## Ag₂CdSnTeS₂Se in Cm, +2.4% uniaxial strain along [010]
PET-MAD-S 1.6+D3(BJ) (machine-learned potential) results
V/N: 27 Å^3/atom

## C₁₂H₁₆Cl₂AuN₄O₈ in P1̄
r²SCAN+D3(BJ) results
V/N: 10 Å^3/atom

## Ba-Y-Pd compound BaYPd₄ in F4̄3m
r²SCAN-L results
V/N: 20 Å^3/atom

## ordered GaTe₀.₅Se₀.₅ in P6₃mc, -0.8% biaxial strain in the (0001) plane
rev-vdW-DF2 results
V/N: 28 Å^3/atom

## Fe-Rh-Au compound FeRhAu in P4/nmm
MACE-MPA-0 (machine-learned potential) results
V/N: 15 Å^3/atom

## PtCuPTe₂ in Cmc2₁
r²SCAN results
V/N: 22 Å^3/atom

## Rh-Cu compound Rh₅Cu₂ in Immm, -2.4% uniaxial strain along [001]
HSE06 results
V/N: 13 Å^3/atom

## GeSi₅C₅Sn in Pmm2
r²SCAN results
V/N: 13 Å^3/atom

## Ti₁₀B₅CSi₄ in Pm
GGA-PBEsol results
V/N: 13 Å^3/atom

## V₂WSiGe₅ in P1
HSE06 results
V/N: 14 Å^3/atom

## NbCrMo6 in P4/mmm
GGA-PBEsol results
V/N: 15 Å^3/atom

## lead cadmium sulfide (Pb₂CdS₃) in I4/mmm, +0.5% biaxial strain in the (110) plane
LDA results
V/N: 23 Å^3/atom

## xenon(II) chloride in I4/mmm
LDA results
V/N: 35 Å^3/atom

## hedenbergite (CaFeSi₂O₆), spins alternating (001) planes
r²SCAN results
V/N: 11 Å^3/atom
experiment: CaFeSi2O6 (C2/c): volume = 11.27 Å³/atom (298 K, diffraction)

## C₁₈H₈N₄Te₂ in C2/m, at 1 GPa
HSE06+D3(BJ) results
V/N: 10 Å^3/atom

## iron diboride in P6/mmm
GGA-PBEsol results
V/N: 7 Å^3/atom
experiment: volume = 8.12 Å³/atom (diffraction)